Lattice constant c, by material and method

CsEuS2 (P63/mmc): calculated: PBEsol 15.75 Å | measured: 15.991 Å
Ruddlesden–Popper Cs2CdCl4 (I4/mmm): calculated: HSE06 17.02 Å; PBE 17.08 Å | measured: 16.88 Å (diffraction)
NpCo2Ge2 (I4/mmm): calculated: PBEsol 10.04 Å | measured: 9.556 Å (ThCr2Si2 type)
CaZn2Si2 (I4/mmm): calculated: r²SCAN 10.12 Å | measured: 10.58 Å; 10.576 Å (single crystal, single-crystal X-ray diffraction)
LiGaGe (P63mc): calculated: PBEsol 6.736 Å | measured: 6.783 Å (X-ray diffraction)
LiNbO3-type ZnTiO3: calculated: PBEsol 13.73 Å; HSE06 13.73 Å; PBE 13.94 Å; r²SCAN 13.75 Å | measured: 13.718 Å (powder X-ray diffraction)
BaAl2Ge2 (I4/mmm): calculated: PBEsol 12.6 Å | measured: 13.453 Å (diffraction)
Ba3V2O3S4 (P63): calculated: r²SCAN 5.996 Å; PBEsol 5.867 Å | measured: 5.931 Å (293 K, diffraction)